compound & space group & case & theory & remark & result & lab value \\
\hline
RbNaSeO4 & P-3m1 & - & AM05 & - & volume 16.9 Å³ per atom & - \\
C40 TiSi₂ & P6₂22 & - & DFT-PBEsol & - & density of states within about 0.2 eV of the Fermi level 0.419 states/eV per atom & - \\
cubic Li₃SrAlTe₄ & P4̄3m & - & DFT-PBE & - & density 3.738 g/cm³; mean distance to the nearest neighbour 2.791 Å; lattice constant a 6.595 Å; mean distance from the Al site to its 4 nearest neighbours 2.656 Å & - \\
orthorhombic ScTaH₂ & Pmmm & +1.5% (001) biaxial strain, out-of-plane dimension fixed & DFT-PBEsol & - & mean distance to the nearest neighbour 1.938 Å; shortest distance from Ta to its first shell of neighbours 1.915 Å; longest distance from Ta to its first shell of neighbours 1.915 Å & - \\
cubic Zr₃VN₄ & Pm3̄m & - & DFT-PBE & - & net moment 0.00 μB per atom & - \\
monoclinic ScCu₃In₂O₆ & C2/m & - & SevenNet-l3i5 (machine-learned potential) & without LO-TO splitting & top optical phonon 643 cm⁻¹ & - \\
MgI₂ & - & 2D form, uniaxial strain εyy = +1.6%, y in-plane and ⊥ shortest lattice vector & MS2 & - & ionization potential 6.74 eV & - \\
tetragonal CaLiNiP₂ & I4̄m2 & - & MACE-MPA-0 (machine-learned potential) & - & energy of formation -0.85 eV per atom & - \\
rhombohedral CdZnSi₂O₆ & R3 & +4.5% biaxial strain parallel to (0001) & PET-OMat-S (machine-learned potential) & - & volume 11.3 Å³ per atom & - \\
Ta2MoWSi8 & C222 & - & WC & doubtful: it includes the strain energy of another functional's geometry & energy of formation -0.42 eV per atom & - \\
trigonal Ga₂AlN₃ & P3m1 & P3m1-type order, 33% pairs of dissimilar atoms & HSEsol & - & calculated band gap 3.73 eV & Ga2AlN3 (alloy, P63mc): band gap = 4.09 eV (film, photoluminescence peak) \\
rhombohedral TaNbC₂ & R3̄m & +3.6% biaxial strain parallel to (0001) & PBEsol+SOC & - & calculated band gap 0.00 eV & - \\
rhombohedral GaAlO₃ & R3c & +1.5% biaxial strain parallel to (0001) & DFT-PBEsol & - & energy relative to the unstrained cell 6.138 meV/atom; mean in-plane stress, positive in tension 7.395 GPa & - \\
PbSi4C4Sn & P3m1 & on the lattice of GeSi4C4Sn & DFT-PBE & - & density of states within about 0.2 eV of the Fermi level 0.307 states/eV per atom & - \\
3C-SiC & F-43m & +2% uniaxial strain along [110] & GFN1-xTB (tight binding) & - & hole mass (harmonic mean over directions) 0.731 m_e; energy relative to the unstrained cell 4.821 meV/atom; uniaxial stress, positive in tension 6.833 GPa & unstrained SiC (3C, F-43m): hole mass = 0.45 m_e \\
cubic SrSnO₃ & - & - & DFT-r2SCAN & - & calculated band gap 2.15 eV & SrSnO3 (Pnma): band gap = 4.16 eV \\
orthorhombic Ba₃SnTi₂O₉ & Cmmm & - & DFT-PBEsol & - & energy of formation -2.91 eV per atom & - \\
tetragonal TiMn₄Al₈ & I4/mmm & shear strain of +4.5% between the [110] and [001] directions & DFT (LDA) & - & calculated band gap 0.00 eV & - \\
MoS₂ & - & 2D form, biaxial strain ε∥ = +0.8% & GFN1-xTB (tight binding) & without LO-TO splitting & top optical phonon 405 cm⁻¹ & - \\
trigonal Ga₄TeSe₂S & P3m1 & [112̄0] axis strained uniaxially by +1% & PBE+D3(BJ) & - & mean transverse strain -0.231 % & - \\
tetragonal Ba₂SrZr₃O₉ & P4/mmm & - & rigid-ion Morse (force field) & - & shear modulus (Hill average) 102.5 GPa; Young's modulus (Hill average) 258.5 GPa; elastic constant C11 383.1 GPa; elastic constant C12 80.09 GPa; elastic constant C13 79.13 GPa; elastic constant C33 383.6 GPa & - \\
monoclinic Sc₂GaAlO₆ & Cm & - & DFT-PBEsol & - & energy of formation -3.00 eV per atom & - \\
tetragonal MoFeGa₂Ge₂ & P4̄m2 & [100] axis strained uniaxially by +1.6% & PET-OMat-S (machine-learned potential) & - & volume 16.1 Å³ per atom & - \\
HfSiO4 & R-3m & +1.5% biaxial strain in the (0001) plane & DFT-PBE & - & energy relative to the unstrained cell 4.448 meV/atom; mean in-plane stress, positive in tension 2.158 GPa & - \\
CrPSe₄ & - & 2D form & DFT-PBE & - & largest spin moment on one atom 2.668 μB & - \\
tetragonal YPd₂B₂C & I4/mmm & - & PW91 & - & volume 12.9 Å³ per atom & - \\
Au3Cu3Sn2 & Amm2 & - & DFT (LDA) & - & longest distance from Au to its first shell of neighbours 3.213 Å & - \\
rhombohedral NaYF₄ & R3̄m & - & DFT-PBE & doubtful & lowest optical phonon at the zone centre (negative if imaginary) 95.20 cm⁻¹ & - \\
rhombohedral NaLiPNbS₆ & R3 & - & DFT-PBEsol & doubtful: it includes the strain energy of another functional's geometry & energy of formation -0.63 eV per atom & - \\
Ti3GeO8 & Pm & +2% uniaxial strain along [010] & PET-OMAD-S (machine-learned potential) & - & energy relative to the unstrained cell 2.913 meV/atom; uniaxial stress, positive in tension 2.964 GPa & - \\
theta-Al₂O₃ & - & +3% biaxial strain parallel to (001) & HSE06@PBE & - & calculated smallest direct gap 6.183 eV & unstrained Al2O3 (α (sapphire), R-3c): band gap = 8.8 eV \\
rhombohedral MgZnO₂ & R3̄m & -3% biaxial strain parallel to (0001) & HSE06@PBE & - & calculated smallest direct gap 5.053 eV & MgZnO2 (alloy, P63mc): band gap = 4.5 eV (film) \\